DFT results

According to optB88-vdW, a Zr-for-Ti substitution (Zr_Ti) in 1T-TiSe2 (site fraction 1/9) has a density of states within about 0.4 eV of the Fermi level of 0.339 states/eV per atom. At the r2SCAN level, monoclinic Bi2Pd (010) (d_slab = 4.3 Å) shows a work function of 4.03 eV. According to vdW-DF-C09, Ag substituting for Cu in CoCuSi4 (R-3m) (1 in 4) has a density of states within about 0.4 eV of the Fermi level of 0.289 states/eV per atom. According to PBEsol, the (10-11) surface of C4Si (R-3m) (9.5 Å film) has a mean distance to the nearest neighbour of 1.575 Å, a distance between the film's outermost nuclei of 9.778 Å and a shortest distance between two atoms of 1.338 Å. According to MS2, GaBNSb (P3m1) has a density of states within about 0.2 eV of the Fermi level of 0.115 states/eV per atom. According to PET-OMat-S (machine-learned potential), δ′-NbN (P63/mmc) has a volume of 11.1 Å³ per atom. When it is measured, the volume is 10.55 Å³/atom (diffraction). According to PET-OMat-S (machine-learned potential), hexagonal CdTe (10-10) (P63mc, No. 186) (d_slab = 11.8 Å) has a surface energy of 0.17 J/m². At the PBE level, Ge1 Mg1 N2 (P3m1, No. 156) shows an energy of formation of -0.34 eV per atom.